DFT results

HgGa4Sb4S [R3m] by PET-OMat-S (machine-learned potential) => bulk elastic modulus 45 GPa
chalcopyrite MgSiN2 [I-42d] by GW (G0W0@HSE06) => calculated E$_g$ 5.26 eV; vs observed: MgSiN2 (wurtzite-type superstructure, orthorhombic, Pna21): band gap 5.6 eV (powder, X-ray absorption and emission spectroscopy)
yttrium indium aluminum nitride (YIn$_2$AlN$_4$) [Cmmm, orthorhombic] by r2SCAN meta-GGA => electron band mass 0.14 mₑ
Ti$_2$Cu$_3$Ga intermetallic [P4/mmm, tetragonal] by revTPSS (remark: doubtful) => mean density of states in a window of roughly ±0.2 eV centred on E$_F$ 0.628 states/eV per atom